DFT results

Ga₄NSb₃ [#38]; DFT-LDA; density ρ 5.956 g cm⁻³; avg. NN distance rNN 2.282 Å; lattice parameter a 4.003 Å; lattice constant b 8.140 Å; c-axis lattice parameter 11.26 Å
MnP-type PtGe [#62], -1% [010] uniaxial strain; DFT (PBE); volume per atom 17 A^3/atom; vs experiment: unstrained PtGe (Pnma): volume = 16.14 Å³/atom (diffraction)
CdZnGeO₄ [#74]; MACE-MPA-0 (machine-learned potential); bulk modulus K 136 GPa
NbAs [#225]; DFT (PBE); density of states within about 0.2 eV of the Fermi energy 0.925 states/eV per atom; average vF 5.249 10⁵ m/s
Mn₃SnC [#221]; DFT (PBEsol); net magnetization 0.6 μB per atom; vs experiment: saturation moment per atom = 0.234 μB (cubic antiperovskite, powder, 5 K, SQUID magnetization)
wurtzite SiGe; DFT (PBE); ΔEf 0.0 eV atom⁻¹
MnHg₂F₆ [#136]; DFT (r2SCAN); net magnetization 0.6 μB per atom
h-BN [P63/mmc], +2% uniaxial strain along [11-20]; DFT-LDA; strain energy Es 9.087 meV atom⁻¹; uniaxial stress (+ tensile, − compressive) 16.49 GPa
Al₂PAs [#31]; PBE+D3(BJ) (remark: doubtful); me* 0.32 m_e
MoVSe₄ [#187]; rev-vdW-DF2; maximum site-projected spin moment 0.835 μB
MnGe₃S₂Se₂ [#44], +3% biaxial (001) strain at constant perpendicular cell length; MACE-MPA-0 (machine-learned potential); strain energy Es 18.19 meV atom⁻¹; average in-plane normal stress (+ tensile, − compressive) 4.341 GPa
Bi₂S₃, free-standing 2D crystal, uniaxially strained by +1.5% along a shortest lattice vector; DFT (PBE) (remark: doubtful); direction-averaged hole mass mh (harmonic mean) 1.186 m_e